DFT results

Formula & Space group & Case & Theory & Remark & Result & experiment \\
\hline
lanthanum-doped GaN, hexagonal BN-like polymorph with planarity enforced, 8.33% cation-site doping & - & lattice-matched in plane to wurtzite (0001), biaxially strained by -2%, one SQS supercell (Ga$_{44}$La$_{4}$N$_{48}$) & PBEsol & not checked against measurements & unit-cell edge length a 3.188 Å; lattice parameter c 5.841 Å & - \\
Hf$_{0.5}$Zr$_{0.5}$O$_{2}$:(Sc,Ta) in the polar Pca2₁ phase, on 6.25% and 6.25% of cation sites respectively & - & cell and ions relaxed to zero stress, single Hf$_{14}$Zr$_{14}$Sc$_{2}$Ta$_{2}$O$_{64}$ SQS cell & LDA & not checked against measurements & unit-cell edge length a 5.187 Å; lattice parameter b 4.982 Å; lattice parameter c 5.003 Å & - \\
Pca2_1 Hf$_{0.5}$Zr$_{0.5}$O$_{2}$:(Al,Y) with 3.12% Al and 3.12% Y on the cation sublattice and 1.56% charge-compensating V_O on the O sublattice & - & cell and ions relaxed to zero stress, single Hf$_{15}$Zr$_{15}$AlYO$_{63}$ SQS cell & PBEsol & not checked against measurements & unit-cell edge length a 5.246 Å; lattice parameter b 5.043 Å; lattice parameter c 5.073 Å & - \\
wurtzite ZnO:Li (8.33% of cation sites) with compensating O vacancies (4.17% of O sites) & - & cell and ions relaxed to zero stress, single Zn$_{44}$Li$_{4}$O$_{46}$ SQS cell & LDA & not checked against measurements & unit-cell edge length a 3.190 Å; lattice parameter c 5.160 Å & - \\
delta-tungsten monocarbide & - & - & RPBE & - & lattice parameter along the a axis 2.934 Å; c 2.857 Å & a = 2.906, c = 2.837 Å (simple hexagonal, 298 K) \\
180° DW on (10$\bar{1}$0) in wurtzite-type Al$_{0.741}$Ca$_{0.130}$Si$_{0.130}$N & - & IDB*-type inversion domain wall (zigzag), one random occupation of a 216-site cell & r2SCAN+rVV10 & - & cell length a (monodomain) 3.167 Å; single-domain lattice parameter c 5.039 Å & - \\
ZrO$_{2}$ in space group Pca2₁ (No. 29) & - & (011) layer biaxially strained by +3% & r2SCAN+rVV10 & not checked against measurements & unit-cell edge length a 5.429 Å; lattice parameter b 5.074 Å; lattice parameter c 5.114 Å & - \\
full-Heusler Ni$_{2}$HfSn & #225 & - & r2SCAN & - & lattice parameter along the a axis 6.227 Å & a = 6.237 Å (AlCu2Mn type, powder) \\
zinc blende AlN with Ca on 8.33% of the cation sites and Ta on 4.17% of the cation sites & - & stress-free, one quasi-random Al42Ca4Ta2N48 cell & LDA & not checked against measurements & unit-cell edge length a 4.428 Å & - \\
wurtzite ZnO with Be on 25% of the cation sites & - & (0001) film at +3% biaxial strain, one quasi-random Zn36Be12O48 cell & r2SCAN+rVV10 & not checked against measurements & unit-cell edge length a 3.181 Å; lattice parameter c 4.832 Å & - \\
Ga & Cmce & axes a < c < b & PBEsol & - & lattice parameter along the a axis 4.479 Å; b 7.594 Å; c 4.486 Å & a = 4.523, b = 7.661, c = 4.524 Å (diffraction, on the paper's own axes) \\
AlN, layered hexagonal, buckling suppressed by constraint, cation-site dopants Mg (33.3%) and V (16.7%) & - & cell and ions relaxed to zero stress, single Al$_{24}$Mg$_{16}$V$_{8}$N$_{48}$ SQS cell & LDA & not checked against measurements & unit-cell edge length a 3.372 Å; lattice parameter c 4.128 Å & - \\
polar orthorhombic (Pca21) ZrO2 with Al on 9.38% of the cation sites and V on 9.38% of the cation sites & - & stress-free, one quasi-random Zr26Al3V3O64 cell & r2SCAN+rVV10 & not checked against measurements; the polar phase is strongly distorted & unit-cell edge length a 5.293 Å; lattice parameter b 5.000 Å; lattice parameter c 5.041 Å & - \\
scandium-doped wurtzite GaN (20.8% of cation sites) & - & cell and ions relaxed to zero stress, single Ga$_{38}$Sc$_{10}$N$_{48}$ SQS cell & HSE06 & - & unit-cell edge length a 3.257 Å; lattice parameter c 5.205 Å & - \\
(Mg, Nb)-codoped w-GaN with Mg on 25% and Nb on 12.5% of cation sites & - & cell and ions relaxed to zero stress, single Ga$_{30}$Mg$_{12}$Nb$_{6}$N$_{48}$ SQS cell & r2SCAN & not checked against measurements & unit-cell edge length a 3.267 Å; lattice parameter c 5.229 Å & - \\
cubic Mg-Ag-Zn compound MgAg$_{2}$Zn & #225 & - & RPBE & - & lattice parameter along the a axis 6.5889 Å & a = 6.452 Å (diffraction) \\
L12 Pd$_{3}$Sn & - & - & RPBE & - & lattice parameter along the a axis 4.074 Å & a = 3.974 Å (polycrystal, powder XRD) \\
rutile TiO2 & - & (001) film at -0.5% biaxial strain, space group P42/mnm, the ideal rutile cell's axes a ≤ b & LDA & not checked against measurements & unit-cell edge length a 4.529 Å; b 4.529 Å; c 2.929 Å; V per formula unit 30.04 Å³ & - \\
(Zn, Si)-codoped w-GaN with Zn on 8.33% and Si on 8.33% of cation sites & - & (0001) epitaxial film, 0% biaxial strain, alloy modeled by one Ga$_{40}$Zn$_{4}$Si$_{4}$N$_{48}$ SQS & PBEsol & not checked against measurements & unit-cell edge length a 3.168 Å; lattice parameter c 5.168 Å & - \\
AlN, layered hexagonal, buckling suppressed by constraint, cation-site dopants B (8.33%) and Lu (8.33%) & - & cell and ions relaxed to zero stress, single Al$_{40}$B$_{4}$Lu$_{4}$N$_{48}$ SQS cell & PBEsol & not checked against measurements & unit-cell edge length a 3.302 Å; lattice parameter c 4.262 Å & - \\
wurtzite AlN with Ge on 6.25% of the cation sites and compensating vacancies on 2.08% of the cation sites & - & stress-free, one quasi-random Al44Ge3N48 cell & HSE06 & not checked against measurements & unit-cell edge length a 3.110 Å; lattice parameter c 4.976 Å & - \\
yttrium-doped wurtzite Al$_{0.75}$Sc$_{0.25}$N (8.33% of cation sites) & - & cell and ions relaxed to zero stress, single Al$_{32}$Sc$_{12}$Y$_{4}$N$_{48}$ SQS cell & PBEsol & not checked against measurements & unit-cell edge length a 3.290 Å; lattice parameter c 5.014 Å & - \\
YPd2Si2 & I4/mmm & - & RPBE & - & lattice parameter along the a axis 4.1858 Å; c 10.040 Å & a = 4.128, c = 9.857 Å (powder, X-ray diffraction) \\
HfO$_{2}$:(Y,Nb) in the polar Pca2₁ phase, on 6.25% and 6.25% of cation sites respectively & - & (001) epitaxial film, +2% biaxial strain, alloy modeled by one Hf$_{28}$Y$_{2}$Nb$_{2}$O$_{64}$ SQS & PBEsol & not checked against measurements & unit-cell edge length a 5.341 Å; lattice parameter b 5.130 Å; lattice parameter c 4.996 Å & - \\